First-principles data

When TiSiC2 (P-4m2) (-2% uniaxial strain along [001]) is calculated with LDA, the calculated VBM–CBM gap is 0.30 eV.
We ran RS-DDH on monoclinic Fr<sub>2</sub>Au<sub>6</sub>Se<sub>3</sub>S (#8) and found that its calculated VBM–CBM gap is 2.68 eV.
We ran HSE on rhombohedral MgZr<sub>2</sub>C (#160) and found that its calculated VBM–CBM gap is 0.00 eV.
When trigonal TiWS<sub>3</sub>Se (#156) is calculated with HSE06+D3(BJ), the calculated VBM–CBM gap is 0.00 eV.
We ran GGA-PBEsol on Mg3Zn5Ge4 (P-43m) and found that its calculated VBM–CBM gap is 0.00 eV.
When sinoite (disilicon dinitride oxide) is calculated with GGA-PBEsol, the calculated VBM–CBM gap is 4.96 eV.
We ran mTASK on GaAl5P3As3 (Pmm2) (on the lattice of GaAl5P3Sb3) and found that its calculated VBM–CBM gap is 2.59 eV.
We ran GGA-PBEsol on trigonal BaMgPd<sub>2</sub>Cd<sub>2</sub> (#164) (at the lattice parameters of BaMgPd<sub>2</sub>Zn<sub>2</sub>) and found that its calculated VBM–CBM gap is 0.00 eV.
We ran optB88-vdW on Sn3Ge3SiC (Pm) (remark: doubtful: this method may have relaxed the cell to another structure than the given one) and found that its calculated VBM–CBM gap is 0.00 eV.
When rhombohedral CsFeF<sub>6</sub> (#166) is calculated with HISS, the calculated VBM–CBM gap is 4.91 eV.
We ran HISS on hexagonal TiSTe (#187) (at the lattice parameters of MoSTe) and found that its calculated VBM–CBM gap is 0.00 eV.
When cubic CuPdZnGa (#216) is calculated with r2SCAN+rVV10, the calculated VBM–CBM gap is 0.00 eV.
We ran HSE on cubic Be<sub>3</sub>ZnSe<sub>4</sub> (#215) (at a pressure of 10 GPa) and found that its calculated VBM–CBM gap is 3.35 eV.
When NbIrNiZn (I-4m2) is calculated with HSE, the calculated VBM–CBM gap is 0.00 eV.
We ran HSE12 on trigonal ScInAlN<sub>3</sub> (#156) (-2.25% axial strain in the [1-100] direction) and found that its calculated VBM–CBM gap is 3.18 eV.
When CuAlBr4 (I-4) is calculated with LDA (VWN), the calculated VBM–CBM gap is 2.33 eV. Experimentally, CuAlBr4 (P-42c) has an optical gap of 4.39 eV (powder, diffuse reflectance onset).